DFT results

* trigonal GaSiO3 in #162: TASK theoretical bandgap 5.57 eV
* orthorhombic YMoB4 in #55: DD-r²SCANH with spin-orbit coupling theoretical bandgap 0.41 eV; vs expt.: band gap = 0.28 eV (resistivity vs temperature)
* monoclinic La6In11NbO28 in #5: DFT-r2SCAN theoretical bandgap 2.91 eV
* hexagonal NdHBr2 in #194: r²SCAN+rVV10 (remark: 4f levels left out) theoretical bandgap 4.03 eV
* trigonal AgScSe2 in #164: DFT-HSE06 theoretical bandgap 1.52 eV
* zircon-type BiVO4, start: r²SCAN: GW (G₀W₀@r²SCAN) theoretical bandgap 4.07 eV
* cubic Zn8Te7S in #216: DFT-HSE06 theoretical bandgap 1.68 eV
* LaCoN3 in C2/m: DFT-HSE06 theoretical bandgap 1.36 eV
* trigonal WMo2O8 in #164: r²SCANh theoretical bandgap 0.00 eV
* otavite (CdCO3) in #167: an optimally tuned hybrid with spin-orbit coupling theoretical bandgap 6.23 eV
* Cd3Zr2O7 in Cmc21: DFT-HSE06 theoretical bandgap 3.60 eV
* monoclinic Bi2CuSe3Cl in #11: DFT-HSE06 theoretical bandgap 0.78 eV
* double perovskite Ca3WO6: HSEsol theoretical bandgap 4.75 eV; vs expt.: band gap = 3.6 eV (powder, diffuse reflectance)
* tetragonal CaMg3SiN4 in #88: r²SCANh theoretical bandgap 3.79 eV
* tetragonal Sr2Zn7Al in #115: DFT-r2SCAN theoretical bandgap 0.00 eV
* tetragonal Ca3UN4 in #139: DFT-HSE06 theoretical bandgap 2.50 eV